Calculated properties

rVV10 gives Co₂MnGe (space group Fm3̄m) a lattice parameter a of 5.760 Å. Measurements on it find a = 5.743 Å (L2_1 full Heusler).
rev-vdW-DF2 gives CaFe₄Sb₁₂ skutterudite a Fe spin moment of 0.57 μB.
r2SCAN+D4 predicts that t-ZrO₂ has an E_f of -3.8 eV per atom. When ZrO2 (phase not stated) is measured, the formation enthalpy is -258.2 kcal/mol (298 K).
vdW-DF3-opt2 gives V₂CAs MAX phase a V spin moment of 0.00 μB.
r2SCAN+rVV10 predicts that orthorhombic ZnGeN₂ has a cohesive energy per atom of 4.23 eV per atom.
PBE+D3 gives A-type La₂O₃ a lattice parameter a of 3.922 Å and a c of 6.101 Å. When it is measured, a = 3.945, c = 6.151 Å (hexagonal).
DFT (PBE) gives CuHg(SeO₃)₂ (space group P2₁/c) (remark: it relaxed far from the starting structure) a mean atomic volume of 18 Å³ per atom. Experimentally, it has a volume of 14.51 Å³/atom (293 K, diffraction).
DFT (PBE) gives ferruccite (NaBF₄) (space group Cmcm) an E_f of -3.0 eV per atom. When NaBF4 (Cmcm) is measured, the formation enthalpy is -1844.7 kJ/mol (298 K).